DFT results

compound; space group; case; method; calculated band-gap energy [eV]; expt.
Mg2AlNbO6; Fm-3m; -; DFT-HSE06; 3.16; -
TeO3; R-3c; -0.8% biaxial strain in the (10-10) plane; HSE03; 2.81; unstrained TeO3 (R-3c): optical gap 3.1 eV (at an unstated temperature, by diffuse reflectance)
AlBr2I; Cmcm; -; DFT-HSE06; 1.66; -
MnPtNi2; C2/m; -; AM05; 0.00; -
PdNiCuSi; I-4m2; in the PdNiCuGa lattice; TPSS; 0.00; -
Fe7Mn; Im-3m; -; DFT-HSE06; 0.00; -
TiVGe; P4/nmm; +3.6% shear strain between [001] and [110]; DFT-HSE06; 0.00; -
MgB2C2; Pnnm; pressurized to 15 GPa; DFT-HSE06; 1.73; -
Sc2C3N6; R-3c; -; MS-PBEl; 3.69; -
Cs2NaAlBr6; Fm-3m; -; DFT-HSE06; 3.80; -
SrGa4S7; C2/c; -; DFT-HSE06; 2.91; -
Cd2Zn2S3Se; Cmm2; under uniaxial strain of +3.6% in the [010] direction; r2SCAN0; 3.10; -